As measured, Pb (Fm-3m) has a mean surface energy of 0.56 J/m² (generally measured just below melting point). Within GGA-PBEsol, hcp Pb (0001) [#194] (8.8 Å film) is found to have a surface energy of 0.48 J/m².

A neutral Mg-site vacancy in B2 MgLu (32-atom cell) was studied in GGA-PBEsol, where its density of states within about 0.4 eV of the Fermi level equals 0.998 states/eV per atom.

cuprite Cu$_2$O (111) (4.9 Å film) was studied in PBE+U+D3(BJ) (remark: doubtful: it includes the strain energy of another functional's geometry), where its surface energy equals 1.38 J/m².

Within optB88-vdW, ordered Ta$_2$Se$_{0.5}$S$_{0.5}$ [#99] is found to have a density of states within about 0.4 eV of the Fermi level of 0.517 states/eV per atom.

Experiment gives C (diamond, Fd-3m) a band gap of 5.4 eV (298 K). Within GGA-PBE, body-centered tetragonal C is found to have a theoretical band gap of 2.39 eV.

Na$_2$TaNbO$_6$ [#123] was studied in LDA, where its theoretical band gap equals 1.93 eV.

ordered Sb$_2$Se$_{1.5}$Te$_{1.5}$ [#12] was studied in PET-OMat-S (machine-learned potential), where its formation energy equals -0.20 eV per atom.

CrHf$_2$CN$_2$ [#156] was studied in revPBE, where its density of states within about 0.4 eV of the Fermi level equals 0.184 states/eV per atom, its spin polarisation near the Fermi level equals -40.30 % and its largest spin moment on one atom equals 2.162 μB.

Cd substituting for In in InGaSbAs [R3m] (1 in 7) was studied in r²SCAN (remark: doubtful), where its substitution energy equals 0.50 eV.

Within GGA-PBE, C substituting for N in HfMoN2 [P-6m2] (12.5% C) is found to have a density of states within about 0.4 eV of the Fermi level of 0.543 states/eV per atom.

Experiment gives bulk BaZnOS (Cmcm) a band gap of 3.9 eV (powder, diffuse reflectance). Within revTPSS, BaZnOS (100) [#63] (7.8 Å film) is found to have a theoretical band gap of 2.22 eV.

Within GGA-PBEsol, neutral antisite Se on the Te sublattice (site 1 of 3) in NbSeTe [#8] (27-atom cell) is found to have a density of states within about 0.4 eV of the Fermi level of 0.431 states/eV per atom.

Within GGA-PBEsol, Mo$_2$CoS$_4$ (100) [#12] (11.0 Å film) is found to have a mean distance to the nearest neighbour of 2.253 Å, a distance between the film's outermost nuclei of 10.13 Å and a shortest distance between two atoms of 2.183 Å.

A neutral Se-on-Hg antisite in Cd2HgS2Se [P3m1] (under +1.6% of biaxial strain in the (0001) plane (on the ordered crystal's own axes), 24-atom cell, from the pure elements) was studied in GGA-PBE, where its formation energy equals 1.64 eV.

A neutral Zr-site vacancy in ZrOSe [#129] (24-atom cell) was studied in r²SCAN, where its mean outward shift of the defect site's first shell of neighbours equals 0.224 Å and its largest shift of a host atom equals 0.224 Å.

Al substituting for Pt in a sheet of PtS2 (25% Al) was studied in GGA-PBEsol, where its work function equals 6.43 eV.

Within r²SCAN, Al substituting for Zn in chalcopyrite ZnGeAs2 [I-42d] (1 in 8) is found to have a lattice constant a of 5.701 Å, a lattice constant c of 11.25 Å, a mean distance from the doped site to its 4 nearest neighbours of 2.473 Å and a change in volume per atom of 1.304 %.

Within GGA-PBE, Al at the Ni position in FePt$_2$Ni [#123] (12.5% Al) is found to have a density of states within about 0.4 eV of the Fermi level of 1.070 states/eV per atom, a spin polarisation near the Fermi level of -36.51 %, a net spin moment of the cell of 32.81 μB and a largest spin moment on one atom of 2.995 μB.

Within HSE03, SnGeSeTe (11$\bar{2}$0) [#160] (4.2 Å film) is found to have an ionization potential of 4.88 eV.

Within PET-OMAD-S (machine-learned potential), PdPtSbSn (11$\bar{2}$0) [#156] (6.2 Å film) is found to have a surface energy of 1.03 J/m².

The (11-20) surface of InAuPdSn [P3m1] (4.2 Å film) was studied in GGA-PBEsol (remark: doubtful), where its density of states within about 0.2 eV of the Fermi level equals 0.438 states/eV per atom.

Ca$_2$PI (11$\bar{2}$0) [#166] (8.6 Å film) was studied in AM05 (remark: doubtful: it includes the strain energy of another functional's geometry), where its surface energy equals 0.74 J/m².

Within r²SCAN+D3(BJ), Cu$_3$AgCl$_4$ [#215] (remark: doubtful: it includes the strain energy of another functional's geometry) is found to have a formation energy of -0.53 eV per atom.

Li at the Zn position in BaZnSbF [#129] (1 in 8) was studied in GGA-PBE, where its substitution energy equals -0.72 eV.

Measurements on HgS (P3121) find a band gap of 2.1 eV (red form). Within r²SCAN, wurtzite HgS is found to have a theoretical band gap of 0.00 eV.

InGaAl₂O₆ [Cm] was studied in PBE0, where its theoretical widest gap near the Fermi level equals 5.260 eV and its theoretical gap between filled and empty levels equals 5.260 eV.

Within GGA-PBE, In$_3$Ga$_3$As$_5$P [#8] (remark: doubtful: it includes the strain energy of another functional's geometry) is found to have an energy of mixing from InGaAs2 and InGaP2 in the R3m structure of 9.676 meV/atom.

Within LDA, a sheet of GeCrTe3 [R-3] (2 layers) (remark: doubtful: the gap is so narrow that the bands may be inverted) is found to have a mean electron effective mass of 0.74 electron masses.

Within GGA-PBEsol, Si5GeN8 [R-3m] is found to have an energy of mixing from Ge3N4 and Si3N4 in the Fd-3m structure of 36.97 meV/atom.

Within r²SCAN, a neutral Al-site vacancy (site 1 of 2) in Sc$_3$InAl$_2$Sb$_6$ [#99] (48-atom cell, from the pure elements) (remark: doubtful: it includes the strain energy of another functional's geometry) is found to have a formation energy of 0.31 eV.

Within r²SCAN, the (010) surface of TaAsP [C2/m] (10.0 Å film) is found to have a density of states within about 0.2 eV of the Fermi level of 0.246 states/eV per atom.

A (110) surface slab of ZnSe (about 10 Å thick, with S for the outermost Se) was studied in PBE+D3, where its ionization potential equals 5.72 eV.